At the HSE06 level, MoTa4 (space group R-3m) shows a heat of formation of -0.09 eV/atom. According to EAM (force field), CuAg2Mo2 (space group I4mm) (+2.4% strain applied along the [001] axis) (remark: doubtful: it relaxed to a cell whose proportions differ from the given one's by over 8%) has a V/N of 16.5 Å3/atom. At the PBEsol level, TiW4Ta3 (space group Pmm2) shows a lowest optical-branch frequency at the BZ center (negative for an imaginary mode) of 76.64 cm⁻¹, an EPC constant λ of 0.739 and a conduction-electron mean free path at 300 K of 1.870 nm. According to r²SCAN, Sc3Pt2In (space group P4/mmm) has a heat of formation of -1.07 eV/atom. According to PBEsol, Al4PAsSb2 (space group R3m) (strained +1.2% in shear between [1-100] and [11-20]) has a calculated bandgap energy of 0.43 eV. At the HSE06 level, Pt4NiAl3 (space group I4/mmm) shows an incompressibility of 218 GPa. At the r²SCAN level, Mg2TeS (space group Cm) shows a maximum zone-centre vibrational frequency of the computational cell of 335.4 cm⁻¹ and an energy of mixing ΔE_mix (reference states: MgTe and MgS, both in space group F-43m) of 35.76 meV/atom. According to SCAN, YSc5N6 (space group Pmmm) (remark: doubtful: it includes the strain energy of another functional's geometry) has a heat of formation of -2.16 eV/atom. According to PBEsol, CaAg4P2 (space group Cmmm) (+1.6% biaxial strain in the (001) plane) has a lowest optical-branch frequency at the BZ center (negative for an imaginary mode) of 68.21 cm⁻¹. At the PET-OMAD-S (machine-learned potential) level, Be2SnGeP2As2 (space group C2) shows a lowest optical-branch frequency at the BZ center (negative for an imaginary mode) of 95.96 cm⁻¹. At the HSE06 level, alpha-zinc pyrovanadate (strained +0.75% in shear between [010] and [100]) shows a calculated bandgap energy of 4.04 eV. At the revTPSS level, Ni5Mn (space group P-6m2) shows a net magnetic moment μ of 0.93 Bohr magnetons per atom. Experimentally, SnPd (Pnma) has a volume of 18.74 Å³/atom (diffraction). According to HSE06, SnPd (space group Cmcm) has a V/N of 18.8 Å3/atom. According to r²SCAN, BiVZr (space group I4/mmm) (remark: without LO-TO splitting) has a maximum zone-center phonon frequency (no LO-TO splitting) of 267 cm⁻¹. According to r²SCAN, NiFe2Mn2 (space group I4mm) (-0.5% strain applied along the [001] axis) has a DOS near EF (about ±0.2 eV) of 0.586 states/eV per atom, a degree of spin polarisation around EF of -52.25 %, a largest single-site spin moment (m_max) of 3.855 μB, an E_strain of -0.003 meV/atom and a uniaxial stress (+ tensile, − compressive) of -0.061 GPa. At the vdW-DF2 level, Zn3Hg2SSe4 (space group R3m) (remark: doubtful: the gap is so narrow that the bands may be crossed or inverted) shows a calculated bandgap energy of 0.04 eV.